Simulation summary

compound & space group & case & functional & remark & calculated band gap [eV] & experiment \\
\hline
InGaTe2 & #23 & -1% biaxial strain in the (010) plane & HSE06@PBE & doubtful: the k-points may have missed a band edge, or a crossing of bands & 0.46 & - \\
Ge3Si11 & #160 & +0.5% uniaxial strain along [0001] & GFN1-xTB (tight binding) & - & 0.45 & - \\
alpha-quartz SiO2 & P3221 & - & HSEsol & - & 7.63 & band gap = 9.0 eV (quartz, approximate) \\
PbHgTe2 & #166 & at 4 GPa & DFT-PBE & - & 0.00 & - \\
Cs3CoBr5 & #140 & - & DFT-PBE & doubtful & 0.84 & - \\
Cd3Zn3SSe5 & P3m1 & - & HSEsol & - & 1.51 & - \\
PbFCl-type lanthanum oxyiodide & - & - & HSE06@PBE & - & 5.38 & optical gap = 4.82 eV (powder, diffuse reflectance edge) \\
Ba3Si4 & #136 & +1.5% biaxial strain in the (110) plane & DFT-r2SCAN & doubtful: the gap is so narrow that the bands may be crossed or inverted & 0.14 & - \\
SbO2 (antimony tetroxide) & #141 & - & HSEsol & - & 0.00 & SbO2 (Pna21): band gap = 3.26 eV (powder, UV-vis absorption at room temperature) \\
HgClI & P-4m2 & +1.5% shear strain between [100] and [001] & PBEsol+D3 & - & 0.69 & - \\
M'-yttrium tantalate & - & +1% uniaxial strain along [010], other dimensions held & optB88-vdW & - & 4.09 & unstrained YTaO4 (P2/c): band gap = 5.1 eV (powder, absorption edge and luminescence excitation) \\
NiCu2Zn & P4/mmm & +0.8% uniaxial strain along [110] & DFT (LDA) & - & 0.00 & - \\
CdMgF4 & #65 & - & GW (G₀W₀@PBE) & - & 7.63 & - \\
Ba4P2FCl & #12 & - & SCAN & - & 1.27 & - \\
Zn3PAs & #187 & - & DFT-PBE & - & 0.00 & - \\
AgMgAuSn & F-43m & at 4.5 GPa & DFT-PBE & - & 0.00 & - \\